At the DFT (PBEsol) level, EuMg$_2$La (Fm$\bar{3}$m) shows an E$_{form}$ of -0.09 eV atom⁻¹.

At the WC level, Ag2ZnSiSe2Te2 (C2) (+2% uniaxial strain along [100], other dimensions held) shows a calculated bandgap of 0.23 eV.

According to hybrid DFT (HSE06), Ti2PtSiGe (I4/m) (remark: doubtful: it includes the strain energy of another functional's geometry) has an E$_{form}$ of -0.86 eV atom⁻¹.

At the hybrid DFT (HSE06) level, MgZrPdZn (F$\bar{4}$3m) shows a calculated bandgap of 0.00 eV.

At the GFN1-xTB (tight binding) level, In4BPAs4 (Imm2) shows a lowest optical phonon frequency at Γ (imaginary shown as negative) of -127.0 cm⁻¹.

According to r2SCAN-L, CsRbCu2H4 (F-43m) has a hole effective mass m$_h$* harmonically averaged over directions of 0.876 m_e.

According to DFT (r2SCAN), CaPb$_2$S$_3$ (P$\bar{3}$m1) (cell parameters taken from CaSn$_2$S$_3$) has a C33 of 106.0 GPa, a C44 of 56.46 GPa, a ν (Hill average) of 0.280, an aggregate compressional wave velocity V$_P$ of 4.403 km/s, a transverse sound velocity v$_t$ of the polycrystalline aggregate of 2.433 km/s and an elastic Debye temperature θ$_D$ of 278.2 K.

According to DFT-LDA, C$_8$H$_6$I$_4$ (P$\bar{1}$) (at 3 GPa) has a calculated lowest direct band-gap energy E$_{dir}$ of 2.206 eV.

According to GW (G0W0@r2SCAN), SnSiN2 (Ima2) has a calculated lowest direct band-gap energy E$_{dir}$ of 2.407 eV.

According to mBEEF, LaYIn$_2$O$_6$ (P4/mmm) has an E$_{form}$ of -2.31 eV atom⁻¹.

In the lab, SrCl2 (Fm-3m) shows a band gap of 7.5 eV (Cl K and L2). According to DD-RSH-CAM, fluorite-type strontium dichloride has a calculated lowest direct band-gap energy E$_{dir}$ of 8.617 eV.

According to sX-LDA, oxygen (O) (P4$_2$/mnm) (at 2 GPa) (remark: doubtful: the result may have an error that comes from the set-up or the analysis) has a median of the energy distribution of optical transitions of 19.54 eV.

At the EAM (force field) level, Pd5Ni (P-62m) shows a lowest optical phonon frequency at Γ (imaginary shown as negative) of 87.56 cm⁻¹.

According to HSE06+D3(BJ), CaRuAs (P4/nmm) (on the lattice of BaRuAs) has a DOS near E$_F$ (about ±0.2 eV) of 0.466 states/eV per atom, a C11 of 115.1 GPa, a C12 of 18.06 GPa, a C13 of -10.61 GPa, a C33 of -8.67 GPa and a C44 of 2.56 GPa.

According to r2SCAN+rVV10, C11H8BrN3O (P-1) (remark: doubtful) has an effective mass of electrons of 3.31 m_e.

According to DFT (PBEsol), 4H-zinc monosulfide (P6$_3$mc) (uniaxially strained by -1% along [1$\bar{1}$00]) has a strain energy of 0.706 meV/atom and a uniaxial stress σ (positive in tension) of -0.936 GPa.

At the hybrid DFT (HSE06) level, TaW$_2$Al$_5$ (P4/mmm) shows a calculated bandgap of 0.00 eV.

According to EV93, Pt$_5$Ni$_7$ (Pmmm) has a DOS near E$_F$ (about ±0.4 eV) of 1.337 states/eV per atom, a spin polarization P close to the Fermi level of -55.09 % and a max. atomic spin moment m$_s$ of 0.813 μ_B.

At the PET-MAD-S 1.6 (machine-learned potential) level, CdGa4P4Se (R3m) shows an E$_{form}$ of -0.53 eV atom⁻¹.

According to vdW-DF-cx, ZnZrPd$_2$ (P6$_3$/mmc) has an E$_{form}$ of -0.64 eV atom⁻¹.

At the hybrid DFT (HSE06) level, MgCd$_6$ZnS$_8$ (P$\bar{4}$2m) shows an atomic volume of 24.4 A^3/atom.

Measurements on As2Se3 (amorphous) find an optical gap of 1.76 eV (300 K, liquid quenched). According to DFT (r2SCAN), diarsenic triselenide (As$_2$Se$_3$) (C2/m) has a calculated bandgap of 0.73 eV.

At the DFT (r2SCAN) level, Nb$_4$CrCuB$_4$ (P4/m) shows a lattice parameter along the a axis of 5.899 Å, a c of 3.286 Å, a mass density of 7.702 g/cm³ and a mean NN distance of 2.146 Å.

At the SCAN level, Ag$_2$PtF$_6$ (P$\bar{3}$m1) (cell parameters taken from K$_2$PtF$_6$) shows a calculated lowest direct band-gap energy E$_{dir}$ of 2.586 eV.

According to sX-LDA, PbMgYTaO6 (F-43m) has a calculated bandgap of 4.23 eV.

At the DFT (r2SCAN) level, MoIr$_2$ (P6/mmm) shows a DOS near E$_F$ (about ±0.2 eV) of 0.925 states/eV per atom and an average Fermi velocity of 5.390 10⁵ m/s.

At the TM level, Ti$_3$Se$_4$ (C2/m) (remark: doubtful) shows a net magnetic moment μ of 0.07 μB/atom.

According to DFT (r2SCAN), LuBiO$_4$ (I4$_1$/a) (remark: doubtful) has a hole effective mass m$_h$* harmonically averaged over directions of 1.608 m_e.

According to HISS, CrMoFe$_2$As$_4$ (Pm) has a calculated bandgap of 0.00 eV.

According to DFT (PBEsol), FeCoF$_6$ (R$\bar{3}$) has an E$_{form}$ of -1.94 eV atom⁻¹.

At the MACE-MPA-0 (machine-learned potential) level, Hf$_5$Ru$_4$Co (P4/mmm) shows a Voigt–Reuss–Hill shear modulus of 78.79 GPa, an E$_{VRH}$ of 206.5 GPa, a C11 of 318.7 GPa, a C12 of 117.8 GPa, a C13 of 116.2 GPa and a C33 of 299.5 GPa.

At the DFT (PBEsol) level, YScSe$_2$O$_6$F$_2$ (Pm) shows an effective mass of electrons of 2.36 m_e.